AgAsS2 (space group Cc)
functional: r2SCAN+rVV10
V/N: 20.8 Å³/atom
experiment: AgAsS2 (R-3): volume = 21.44 Å³/atom (diffraction)

CoThSi2 (space group Cmcm)
functional: r2SCAN
G: 80 GPa
elastic modulus (E): 203 GPa

Cs2Te3 (space group Cmc21)
functional: r2SCAN+rVV10
V/N: 44.6 Å³/atom

HfSe3 (space group P21/m)
functional: r2SCAN+rVV10
V/N: 23.6 Å³/atom

Pb2K2Ge2O7 (space group P-3)
functional: r2SCAN
main component Vzz of the potassium EFG tensor: 0.47 10²¹ V/m²
ηQ(K): 0.00
³⁹K NQR frequency: 0.34 MHz
³⁹K quadrupolar coupling constant: 0.69 MHz

Ga2AsSeCl (space group Pmn21)
functional: rev-vdW-DF2
V/N: 25.3 Å³/atom

BaMg2Si2 (space group I4/mmm)
functional: r2SCAN
V/N: 23.9 Å³/atom
experiment: volume = 23.98 Å³/atom (diffraction)

RhCuBe2 (space group Fm-3m)
functional: r2SCAN with the coupling to phonons
r2SCAN Sommerfeld coefficient: 3.99 mJ/(mol K²)

vacancy-ordered double perovskite PtCs2Cl6
functional: r2SCAN
ρ: 4.05 g/cm³
energy above the lowest-energy combination of other phases: -200 meV per atom
E_coh: 3.17 eV/atom
experiment: density = 4.197 g/cm³

WCdBa2O6 (space group I4/m)
functional: a calculation of effective masses (r2SCAN on HSE06's structure, without spin-orbit coupling)
hole effective mass in the lightest direction: 0.99 m₀
hole effective mass in the heaviest direction: 1.02 m₀
splitting between the top two valence bands at the VBM: 0.34 eV
smallest vertical gap to the next band up among states near the conduction band edge: 0.42 eV
closest approach in energy of the top valence band to the next lower band around the VBM: 0.00 eV
energy separation between the CBM and the opposite-spin conduction band edge: 0.00 eV

Lu2O3 (space group Pbcn), temperature: 300
functional: Boltzmann equation in PET-MAD, on a structure that the potential relaxed and DFT didn't
ratio of coherences' conductivity κC to total lattice thermal conductivity at room temperature (Boltzmann equation, machine-learned force field): 5 %
4ph share of the total scattering rate of heat-carrying phonons at room temperature (phonon BTE with an ML potential): 4 %
phonon mean free path at 50% cumulative lattice thermal conductivity at room temperature (BTE, machine-learning potential): 66.7 nm

SnSc4CN2 (space group P3m1)
functional: PBEsol
electrical resistivity at 300 K: 29.4 μΩ·cm

CdTb2O2Cl4 (space group P-3m1)
functional: r2SCAN+rVV10
remark: 4f moments left out
magnetic moment: 0.00 Bohr magnetons per atom

BaIr2Al9 (space group P6/mmm)
functional: r2SCAN
ΔEf: -0.62 eV/atom

MgGeTe2 (space group R-3m)
functional: r2SCAN+rVV10
ΔEf: -0.47 eV/atom

Ta2TiO7 (space group Cm)
functional: r2SCAN
ρ: 6.50 g/cm³
energy above the lowest-energy combination of other phases: 15 meV per atom
E_coh: 7.19 eV/atom